When ilmenite-type ZnSnO3 (space group R-3) is calculated with HSE, the computed band gap is 3.43 eV. Measurements on it find a band gap of 3.7 eV (powder, optical absorption).
When BCa3O3Sb (space group P63/mmc, No. 194) (gap: G0W0, wavelength: 589, thickness: 500) is calculated with r²SCAN, the computed Kane energy of the transition across the least direct gap is 1.86 eV.
When BeP4Si2Zn (space group I-4, No. 82) is calculated with r²SCAN, harmonic, the lowest optical phonon at Γ (negative if imaginary) by r2SCAN is 142 cm⁻¹, the highest phonon at Γ without the LO shift by r2SCAN is 558 cm⁻¹, the lowest phonon among the waves that double the cell (negative if imaginary) by r2SCAN is 98 cm⁻¹, the most imaginary phonon (negative, or 0 if there is none) by r2SCAN is 0 cm⁻¹, the top of the phonon spectrum by r2SCAN is 575 cm⁻¹ and the mean phonon frequency by r2SCAN is 332 cm⁻¹.
We ran r²SCAN on indium oxyhydroxide (InO(OH)) (space group Pmn21, No. 31) and found that its bulk modulus is 133 GPa.
When orthorhombic potassium niobium oxide is calculated with r²SCAN+rVV10, the formation energy is -2.84 eV/atom. Experiment gives it a formation enthalpy of -1336 kJ/mol (orthorhombic perovskite, powder, 298 K, oxide melt solution calorimetry with thermochemical cycle).
When Bi2InS4 (space group R-3m, No. 166) is calculated with r²SCAN+rVV10, the shear modulus is 14 GPa and the Young's modulus is 36 GPa.
When silicon (Si) is calculated with HSE, the least vertical distance from the electrons' band to the next, near its edge, in HSE06, up to 5 eV is 0.16 eV.
We ran GGA-PBEsol on BiOSc2 (space group P4/nmm, No. 129) and found that its resistivity at 300 K of a square wire 8 nm wide is 42.2 μΩ cm.
We ran r²SCAN on Fe6Ga6Ti (space group Immm, No. 71) and found that its formation energy is -0.21 eV/atom.
When Fe6Sn6Tb (space group Cmcm, No. 63) is calculated with r²SCAN, the bulk modulus is 105 GPa.
We ran r²SCAN on chalcopyrite magnesium germanium phosphide and found that its formation energy is -0.40 eV/atom.
We ran ensemble Monte Carlo (on r²SCAN's valleys corrected by HSE06) on barium zincate (BaZnO2) (space group P3121, No. 152) and found that its maximum drift velocity of electrons is 1.70 10⁷ cm/s, its field at which electrons reach 90% of their maximum velocity is 360 kV/cm, its electron mobility along the field by Monte Carlo is 87 cm²/(V s), its mean energy of electrons at 100 kV/cm is 0.048 eV, its mean velocity of electrons over their first 50 nm at 100 kV/cm is 0.65 10⁷ cm/s and its drift velocity of electrons at 100 kV/cm is 0.67 10⁷ cm/s.
When S2Sb2Te (space group R-3m, No. 166) is calculated with HSE06+D3, the formation energy is -0.13 eV/atom.
When stannite CuGaSe4Zn2 is calculated with HSE, the computed least direct gap is 1.76 eV, the density is 5.31 g/cm³ and the energy above competing phases is 3 meV/atom.
When N3OZr4 (space group Pm-3m, No. 221) (element: N, hole: whole) is calculated with r²SCAN, the distance of the first peak above the first inflection is 2.5 eV.
When CsAgTe2 (space group C2/m) is calculated with strained cells' levels (r²SCAN, without spin-orbit coupling), the electrons' deformation potential is 1.1 eV.
When baddeleyite (zirconium dioxide) (gap: HSE06, wavelength: 589, thickness: 500) is calculated with r²SCAN with independent particles and HSE06's gap, at long wavelengths, the long-wave refractive index by independent particles is 2.112 and the long-wave birefringence by independent particles is 0.079. Experimentally, it has a refractive index of 2.19 (baddeleyite, at 589 nm, single value) and a size of the birefringence of 0.07 (baddeleyite, single crystal, at 589 nm).
When double perovskite Ca2IrMgO6 is calculated with HSE, the computed band gap is 1.64 eV.
When Nb2Pd3Se8 (space group Pbam) is calculated with strained cells' levels (r²SCAN, without spin-orbit coupling), the holes' deformation potential is 1.8 eV.
We ran r²SCAN on YMgIn (space group P-62m) and found that its phonon-limited resistivity at 300 K along the best direction in r2SCAN, with any correction for spin-orbit coupling is 20.13 μΩ cm.
We ran r²SCAN on Ge2Mn6SmSn4 (space group P6/mmm, No. 191) and found that its shear modulus is 54 GPa and its Young's modulus is 127 GPa.
When Ag2GeHgS3Se (space group Cm, No. 8) (carriers: electrons) is calculated with HSE, the least vertical distance from the electrons' band to the next, near its edge, in HSE06, up to 5 eV is 2.06 eV.
We ran HSEsol on SiTe4Zn2 (space group I-42m, No. 121) and found that its magnetic moment is 0.00 μB/atom.
When gallium(III) nitride (GaN) is calculated with PBEsol, for one domain at 0 K, the size of the longitudinal piezoelectric coefficient d along c is 2.7 pC/N.